HSE06 hybrid DFT predicts that AcN in #186 has a calculated least direct gap of 1.51 eV. In experiments on GaAs (F-43m), the electron mass is 0.066 m_e (zincblende, 300 K). r2SCAN+rVV10 gives cubic GaAs a density-of-states mass of the electrons of 0.06 mₑ, a density-of-states mass of the holes of 1.22 mₑ, an electrons' least distance to the next band, among the states near their edge of 2.87 eV, an electron mass in the lightest direction of 0.06 mₑ, an electron mass in the heaviest direction of 0.06 mₑ and a distance from the electrons' edge to the other spin's of 0.00 eV. r2SCAN meta-GGA gives a (001)-oriented Ni3PdSi4 surface in #11 (treated as non-magnetic) a surface energy of 1.68 J/m2. r2SCAN+rVV10 gives the (100) surface of MgHg4Te5 in I-4 a surface energy of 0.25 J/m2. Meep, on r2SCAN+rVV10 with the gap of HSE06 predicts that Tl2Re3S6 in #15 has an efficiency of a flat lens's zone at 633 nm of 76.8 %. r2SCAN meta-GGA predicts that ZrMoGe in #62 has a phonon-limited resistivity at 300 K along the best direction in r2SCAN, with any correction for spin-orbit coupling of 32.29 μΩ cm. r2SCAN meta-GGA predicts that Pt2CuIn in #123 has a product of λ and the phonons' mean square energy in r2SCAN of 28 meV² and a logarithmic mean energy of the phonons that couple in r2SCAN of 11.0 meV. r2SCAN, harmonic gives TbNi6Ge4 in #187 a lowest optical phonon at Γ (negative if imaginary) by r2SCAN of 77 cm⁻¹, a highest phonon at Γ without the LO shift by r2SCAN of 280 cm⁻¹, a lowest phonon among the waves that double the cell (negative if imaginary) by r2SCAN of 58 cm⁻¹, a most imaginary phonon (negative, or 0 if there is none) by r2SCAN of 0 cm⁻¹, a top of the phonon spectrum by r2SCAN of 303 cm⁻¹ and a mean phonon frequency by r2SCAN of 178 cm⁻¹. HSE06 hybrid DFT gives Cd2GeSiP4 in #82 a calculated least direct gap of 2.09 eV, a calculated band gap with spin-orbit coupling of 2.09 eV, a density of 4.27 g/cm³ and an energy above competing phases of 0 meV/atom. Boltzmann equation in r2SCAN gives Al2GeS in #122 a share of the lattice thermal conductivity that is tunnelling between modes at 300 K by the Boltzmann equation in r2SCAN of 1.48 %, a ratio of the best direction's lattice thermal conductivity to the worst's at 300 K by the Boltzmann equation in r2SCAN of 1.06, a lattice thermal conductivity in its worst direction at 300 K by the Boltzmann equation in r2SCAN of 16.38 W/(m K), a mean width of the phonons, as a share of their frequency, at 300 K by the Boltzmann equation in r2SCAN of 0.72 % and a mean lattice thermal conductivity at 300 K by the Boltzmann equation in r2SCAN of 16.72 W/(m K). HSE06, with a core hole gives AlNb3O9 in #26 a range of the O 1s binding energies over the sites in HSE06 of 0.97 eV. derived from AMSET without the carriers' screening of phonons (r2SCAN's bands fitted to HSE06's, with spin-orbit coupling), and from the phonons' Boltzmann equation (r2SCAN) gives CuGa3P2Se2 in P-4m2 a peak figure of merit with holes at 600 K for the lattice scaled from 300 K of 0.198. r2SCAN+rVV10 gives Ca3Rh2Bi3 in #63 a density of 7.87 g/cm³, an energy above competing phases of 40 meV/atom, a cohesive energy of 3.96 eV/atom and a states at Fermi level of 0.46 per eV per atom. In the lab, MnFeP (Pnma) shows an ordered moment of 2.6 μB (for Mn). r2SCAN meta-GGA gives Co2P-type MnFeP a largest atomic moment of 3.34 μB, a magnetisation of 1.34 T, a size of the spin polarisation at Fermi level of 15 % and a lead of parallel spins over the best other order of 14 meV per magnetic atom. r2SCAN meta-GGA gives Fe2TiSi in #225 an electronic permittivity by r2SCAN of 25.41. r2SCAN+rVV10 predicts that Mg2HgZnTe4 in #121 has a net moment of 0.00 μB/atom. r2SCAN+U+rVV10 gives NaCu(SO4)F in #15 a net moment of 0.00 μB/atom. HSE06 hybrid DFT gives Mg3Nb6O11 in #164 a calculated least direct gap of 1.69 eV and a calculated band gap with spin-orbit coupling of 1.20 eV. r2SCAN meta-GGA predicts that ZnInON in Pca21 has a net moment of 0.00 μB/atom. phonons alone in r2SCAN, at 300 K predicts that Mg3Pt2Hg in P4/mmm has a mean free path of electrons at 300 K in r2SCAN of 21.4 nm. r2SCAN+D4 predicts that Bi4Te2S in R-3m has a bulk modulus of 31 GPa. r2SCAN meta-GGA gives Ti2Al4C5 in #166 a net moment of 0.00 μB/atom. HSE06 hybrid DFT predicts that CsSm2CuS4 in #63 (remark: 4f levels left out) has a calculated least direct gap of 1.89 eV. r2SCAN meta-GGA gives a (001)-oriented Sc2Hf3Ge4 surface in #14 a surface energy of 1.69 J/m2.